Calculated properties

Crystal, Symmetry, System, expt., Method, Remark, Result
InGa2N2Sb, Imm2, +2% biaxial strain in the (001) plane, -, DFT-PBEsol, doubtful, strain-induced change in total energy 5.832 meV atom⁻¹
HfTiGeSi3, C2, -1.6% isotropic strain within the (010) plane, -, PET-OMat-S (machine-learned potential), -, strain-induced change in total energy 8.997 meV atom⁻¹; mean in-plane stress σ∥ (positive = tensile) -5.940 GPa
In2Al2P3Sb, Cmm2, -, -, DFT-PBEsol, -, "theoretical density 4.170 g/cm3; nearest-neighbor distance averaged over all atoms 2.470 Å; lattice parameter a 8.204 Å; b-axis lattice constant 8.292 Å; unit-cell edge length c 5.834 Å; ⟨dNN⟩ (Al site, 4-fold coordination) 2.459 Å"
SnO2, P3221, -, SnO2 (P42/mnm): static permittivity = 13 (298 K), DFT-PBEsol, -, static dielectric constant κ 8.5
Cd2SSe, C2/m, +0.75% isotropic strain within the (100) plane, -, DFT-PBE, -, atomic volume 22.5 Å^3/atom
CaSrTi2O6, Pmm2, +0.75% uniaxial strain along [100], -, PBE+U, -, strain-induced change in total energy 0.444 meV atom⁻¹; stress along the uniaxial loading direction (positive for tension) 1.629 GPa
Sr2SiCO6, R32, -, -, DFT-PBE, doubtful, directionally averaged hole effective mass (harmonic mean) 5.234 mₑ
Sc2GaN3, Immm, -, -, DFT-PBE, -, lattice parameter a 3.143 Å; b-axis lattice constant 4.516 Å; unit-cell edge length c 9.324 Å; theoretical density 5.061 g/cm3; nearest-neighbor distance averaged over all atoms 2.193 Å
hexagonal NiSe, P63/mmc, -, volume = 15.55 Å³/atom (diffraction), DFT (LDA), -, atomic volume 14.3 Å^3/atom
NbWMo2S8, Pmm2, -, -, PBE+D3(BJ), -, atomic volume 17.5 Å^3/atom
caesium dihydrogen phosphate, P21/m, -, volume = 14.67 Å³/atom (diffraction), DFT-PBEsol, -, atomic volume 14.4 Å^3/atom
osmium, P63/mmc, uniaxially strained by +1% along [11-20], -, DFT-PBEsol, -, electronic density of states near the Fermi level (within about 0.2 eV) 0.577 states/eV per atom; mean carrier speed at the Fermi energy 7.915 10⁵ m/s; strain-induced change in total energy 2.715 meV atom⁻¹; stress along the uniaxial loading direction (positive for tension) 6.355 GPa
LaYTa2O8, P2, strained +3% in shear between [010] and [100], -, DFT-PBE, -, electron effective mass 1.81 mₑ
zinc-blende SiGe, -, -1.2% isotropic strain within the (110) plane, -, Tersoff (force field), -, strain-induced change in total energy 3.749 meV atom⁻¹; mean in-plane stress σ∥ (positive = tensile) -2.395 GPa
rock-salt lanthanum monoxide, -, -, -, DFT-PBEsol, -, atomic volume 16.6 Å^3/atom
yttrium triiodide, -, ultrathin sheet, -, DFT-HSE06, -, IP 7.31 eV